First-principles data

When Al2PAs (space group P3m1, #156) (+0.5% [11-20] uniaxial strain) is calculated with LDA, the cell parameter a is 3.911 Å, the length of lattice vector c is 19.14 Å, the theoretical density is 3.131 g/cm^3, the mean nearest-neighbour distance is 2.378 Å, the minimum first-shell distance around As is 2.412 Å and the longest As–neighbour distance in the first coordination sphere is 2.434 Å.

When Sc2AgTiN4 (space group P-6m2, #187) (biaxially strained by -1.5% in the (0001) plane) is calculated with PBEsol, the cell parameter a is 3.524 Å, the length of lattice vector c is 9.294 Å, the theoretical density is 5.013 g/cm^3, the mean nearest-neighbour distance is 2.029 Å, the minimum first-shell distance around Ag is 2.034 Å and the longest Ag–neighbour distance in the first coordination sphere is 2.034 Å.

When NaAsTe2 (space group P4/mbm, #127) (under 4.5 GPa) is calculated with PBEsol, the cell parameter a is 6.978 Å, the length of lattice vector c is 3.788 Å, the theoretical density is 6.358 g/cm^3, the mean nearest-neighbour distance is 2.931 Å, the minimum first-shell distance around As is 2.866 Å and the longest As–neighbour distance in the first coordination sphere is 2.866 Å.

We ran PBE on Nb2Zr2N3 (space group I4/mmm, #139) (+1.2% [110] uniaxial strain) and found that its cell parameter a is 4.553 Å, its length of lattice vector c is 8.749 Å, its theoretical density is 7.515 g/cm^3, its mean nearest-neighbour distance is 2.180 Å, its minimum first-shell distance around Zr is 2.171 Å and its longest Zr–neighbour distance in the first coordination sphere is 2.276 Å.

We ran rev-vdW-DF2 on Ge2SbScO5 (space group P3m1) and found that its cell parameter a is 3.260 Å, its length of lattice vector c is 14.44 Å, its theoretical density is 4.900 g/cm^3 and its mean nearest-neighbour distance is 2.040 Å.

We ran PBEsol on CdZnO2 (space group P-4m2, #115) (biaxially strained by -1.2% in the (001) plane) and found that its cell parameter a is 3.325 Å, its length of lattice vector c is 4.996 Å, its theoretical density is 6.305 g/cm^3, its mean nearest-neighbour distance is 2.033 Å, its minimum first-shell distance around O is 1.981 Å and its longest O–neighbour distance in the first coordination sphere is 2.187 Å.

We ran PBE on KCuZrS3 (space group Cmcm) (+1% biaxial strain in the (100) plane) and found that its cell parameter a is 3.755 Å, its lattice constant b is 14.49 Å, its length of lattice vector c is 9.924 Å, its theoretical density is 3.568 g/cm^3, its mean nearest-neighbour distance is 2.512 Å and its minimum first-shell distance around S is 2.300 Å. In the lab, KCuZrS3 (Cmcm) shows a = 3.73, b = 13.915, c = 9.754 Å (single crystal, 113 K, single-crystal X-ray diffraction, on the paper's own axes).

When Sc2GaBi3 (space group P-6m2, #187) (biaxially strained by -2.25% in the (11-20) plane) is calculated with PBE, the cell parameter a is 4.627 Å, the length of lattice vector c is 9.001 Å, the theoretical density is 7.607 g/cm^3, the mean nearest-neighbour distance is 2.963 Å, the minimum first-shell distance around Bi is 3.003 Å and the longest Bi–neighbour distance in the first coordination sphere is 3.169 Å.

When W6Ni6C (space group Fd-3m, #227) is calculated with PBE, the cell parameter a is 10.91 Å. In the lab, it shows a = 10.896 Å (powder, 295 K, X-ray diffraction).

When Ti2TaMoSi4 (space group Pmm2) (-0.75% biaxial strain in the (001) plane) is calculated with PBE, the cell parameter a is 3.009 Å, the lattice constant b is 8.073 Å, the length of lattice vector c is 4.950 Å, the theoretical density is 6.697 g/cm^3, the mean nearest-neighbour distance is 2.609 Å and the minimum first-shell distance around Ta is 2.664 Å.

When Li2Be2CTe (space group P4mm) (at 15 GPa) is calculated with PBE, the cell parameter a is 3.257 Å, the length of lattice vector c is 6.180 Å, the theoretical density is 4.344 g/cm^3, the mean nearest-neighbour distance is 2.038 Å and the volume change is -16.71 %.

We ran PBE on Sn2Ge3 (space group R-3m, #166) (biaxially strained by -1.6% in the (0001) plane) and found that its cell parameter a is 4.265 Å, its length of lattice vector c is 53.48 Å, its theoretical density is 5.386 g/cm^3, its mean nearest-neighbour distance is 2.584 Å, its minimum first-shell distance around Sn is 2.642 Å and its longest Sn–neighbour distance in the first coordination sphere is 2.875 Å.